With r²SCAN, averaged at 300 K, we obtain for α-CsPbI$_3$ [Pm$\bar{3}$m] a ⟨m$_h$*⟩ of 0.172 m_e.
Calculations on BaSrCu4O4 [I-4m2] with r²SCAN with independent particles and HSE06's gap, where absorption reaches 1 per μm (remark: by direct transitions alone, 0.19 eV above the indirect gap) yield a photon energy at α = 1 × 10⁴ cm⁻¹ of 3.03 eV.
With r²SCAN, we obtain for RhBe [Pm$\bar{3}$m] an attenuation length at a wavelength of 30.4 nm from time-dependent DFT of 22.3 nm, an attenuation length at a wavelength of 58.4 nm from time-dependent DFT of 5.6 nm, a 30.4 nm reflectivity calculated with time-dependent DFT of 0.92 % and a 58.4 nm reflectivity calculated with time-dependent DFT of 26.4 %.
With HSE, we obtain for LiHg2AlCl6 [P1] a theoretical minimum vertical gap between the valence and conduction bands of 4.20 eV.
Calculations on SbPO$_4$ [Cm] with HSE (remark: without LO-TO splitting) yield a highest-frequency Γ mode without LO–TO splitting of 1064 cm⁻¹. In the lab, SbPO4 (monoclinic layered, P21/m) shows a highest zone-centre phonon of 1053 cm⁻¹ (powder, 300 K, Raman scattering).
Calculations on La5AcIn2 [I4/mmm] with GGA-PBEsol yield a D$_{calc}$ of 7.58 g/cc and an electronic DOS g(E$_F$) of 1.50 per eV per atom.
Calculations on Li$_{12}$Zn$_3$Al$_3$Sn$_2$ [R3m] (ISPIN = 1) with r²SCAN yield a ΔE$_f$ of -0.29 eV atom⁻¹.
Calculations on Hf(SCN)$_2$S [C2/m] with r²SCAN+rVV10 yield a D$_{calc}$ of 3.19 g/cc, a decomposition energy (negative if stable) of 316 meV per atom and a cohesive energy of 5.51 eV atom⁻¹.
With r²SCAN+rVV10, we obtain for Rh$_3$InPb$_2$ [P6$_3$/mmc] a volume per atom of 20.2 Å^3/atom.
With PBE, from the optical spectrum, we obtain for B2 YPd (wavelength: 633, thickness: 10) a ħω_p (Drude) of 6.23 eV.
Calculations on KAuS [Cmcm] with r²SCAN, of the electrons alone, at long wavelengths yield an optical anisotropy Δn of 0.531 and a n of 2.132.
With r²SCAN, we obtain for half-Heusler MgAgAs a theoretical band gap of 0.00 eV.
With r²SCAN+rVV10, we obtain for HgCl2 [Pnma] a total (electronic + ionic) dielectric constant of 7.5. Measurements on it find a static permittivity of 6.5 (298 K, at 1 THz).
Calculations on TaNiP$_2$ [P6$_3$/mmc] with r²SCAN yield a volume per atom of 14.0 Å^3/atom.
Calculations on Rb$_2$Be$_2$Si$_2$O$_7$ [Pnn2] with r²SCAN (remark: without LO-TO splitting) yield a highest-frequency Γ mode without LO–TO splitting of 1167 cm⁻¹.
With r²SCAN, we obtain for Li5OsIrSi3 [R3m] a D$_{calc}$ of 5.68 g/cc, a decomposition energy (negative if stable) of 54 meV per atom and an electronic DOS g(E$_F$) of 0.18 per eV per atom.